Within PBEsol, tetragonal La$_4$Cu$_2$O (I4/mmm, no. 139) is found to have a second-order elastic constant C$_{33}$ of 102.5 GPa, a second-order elastic constant C$_{44}$ of 15.20 GPa, a Hill-averaged Poisson ratio of 0.349, an aggregate compressional wave velocity V$_P$ of 3.781 km s⁻¹, a polycrystalline transverse sound velocity of 1.822 km s⁻¹ and a Debye temperature from elastic constants of 209.9 K.
Within PET-OMat-S (machine-learned potential), rhombohedral ordered In$_{0.6}$Al$_{0.4}$Sb$_{0.6}$As$_{0.4}$ (R3m, no. 160) is found to have a lowest ω$_{opt}$(Γ) (< 0 if imaginary) of 26.75 1/cm.
monoclinic Ba$_2$V$_3$O$_9$ (P2$_1$, no. 4) (+2.25% uniaxial deformation along [001]) was studied in PBEsol, where its lowest ω$_{opt}$(Γ) (< 0 if imaginary) equals 52.18 1/cm.
Within PBE0+SOC, Ga7Sb5As2 (R3m) (at 4 GPa) is found to have a calculated band gap of 0.7 eV.
orthorhombic Al$_3$P$_2$As (Imm2, no. 44) (under biaxial strain of +1% in the (100) plane) was studied in B1WC, where its calculated minimum direct energy gap equals 2.272 eV.
Experimentally, HfSi2 (Cmcm) at ambient pressure has a band gap of 0 eV (metallic, no gap). Within LDA (VWN), ZrSi2-type hafnium disilicide (at p = 4 GPa) is found to have a calculated band gap of 0.0 eV.
orthorhombic In$_4$NPAs$_2$ (Amm2, no. 38) was studied in PET-MAD-S 1.6 (machine-learned potential), where its bulk modulus B equals 70 GPa.
Measurements on unstrained CrSi2 (P6222) find a smallest direct gap of 0.67 eV (optical absorption). C40 chromium disilicide (P6$_2$22, no. 180) (under uniaxial strain of +4.5% in the [11$\bar{2}$0] direction, other dimensions fixed) was studied in PBEsol, where its calculated minimum direct energy gap equals 0.425 eV.
rhombohedral La$_2$GaCoO$_6$ (R$\bar{3}$, no. 148) was studied in PET-OMat-S (machine-learned potential), where its lowest ω$_{opt}$(Γ) (< 0 if imaginary) equals 70.30 1/cm.
monoclinic ordered Mg$_{0.25}$Zn$_{0.75}$Se$_{0.5}$Te$_{0.5}$ (C2, no. 5) was studied in LDA+U, where its average electron effective mass equals 0.11 m0.
K2Na2PbO4 (C2/m) was studied in rSCAN, where its calculated band gap equals 1.5 eV.
Within r2SCAN, tetragonal Pt$_3$Ni$_2$Ag (P4/mmm, no. 123) is found to have a near-Fermi-level density of states (DOS, window half-width ≈ 0.2 eV) of 0.811 states/eV per atom, a spin polarization around the Fermi energy of -57.33 % and a largest atomic spin magnetic moment of 1.023 μ_B.
hexagonal AsSeCl (P6$_3$mc, no. 186) was studied in LDA (VWN), where its average electron effective mass equals 0.28 m0.
Within r2SCAN+SOC, orthorhombic ordered BaZn$_2$AlSi$_{0.5}$Ge$_{0.5}$ (Amm2, no. 38) (-0.75% uniaxial deformation along [001]) is found to have a V/N of 22 Å³ per atom.
Within HSE06, rhombohedral TaIrCoAl (R3m, no. 160) (under biaxial strain of -1% in the (110) plane) is found to have a calculated band gap of 1.1 eV.
Within r2SCAN+rVV10, rhombohedral NaCaCdInBr$_6$ (R3, no. 146) is found to have a direction-averaged hole mass m$_h$ (harmonic mean) of 3.321 m0 and a NaCa$_2$InBr$_6$–NaCd$_2$InBr$_6$ mixing energy (R3 endmembers as reference) of 4.713 meV per atom.
Within PET-MAD-S 1.6+D3(BJ) (machine-learned potential), cubic CsBaHgSb (F$\bar{4}$3m, no. 216) is found to have an aggregate compressional wave velocity V$_P$ of 2.497 km s⁻¹, a polycrystalline transverse sound velocity of 1.345 km s⁻¹ and a Debye temperature from elastic constants of 131.3 K.
Within r2SCAN, rhombohedral GaBAs$_2$ (R3m, no. 160) (at p = 7.5 GPa) is found to have a ΔV/V of -6.712 %.
Within PET-OMat-S (machine-learned potential), monoclinic Ag$_{10}$InSn (C2/m, no. 12) (under biaxial strain of +1.5% in the (001) plane) (remark: without LO-TO splitting) is found to have a highest optical phonon frequency at Γ of 148 1/cm.
Within AM05, rhombohedral TiV$_2$C$_2$ (R$\bar{3}$m, no. 166) is found to have a near-Fermi-level density of states (DOS, window half-width ≈ 0.2 eV) of 0.361 states/eV per atom.
cubic BaWF$_6$ (Fm$\bar{3}$m, no. 225) (+1% uniaxial deformation along [001]) was studied in optB88-vdW (remark: doubtful: the average over energy may be far from the value at the Fermi level itself, and can even change the other way), where its near-Fermi-level density of states (DOS, window half-width ≈ 0.2 eV) equals 1.947 states/eV per atom.
Within PBEsol, Ta3W4Ru (Pmm2) is found to have a heat of formation of 0.1 eV/atom.
rhombohedral ordered Mg$_{0.2}$Zn$_{0.8}$S$_{0.6}$Se$_{0.4}$ (R3m, no. 160) was studied in PET-OMAD-S (machine-learned potential), where its V/N equals 21 Å³ per atom.
As measured, unstrained Zr0.5Ti0.5O2 (alloy, Pbcn) has a band gap of 3.65 eV (diffuse reflectance at room temperature). monoclinic ordered Zr$_{0.5}$Ti$_{0.5}$O$_2$ (C2, no. 5) (under biaxial strain of +1.5% in the (001) plane) was studied in LDA, where its calculated minimum direct energy gap equals 3.086 eV.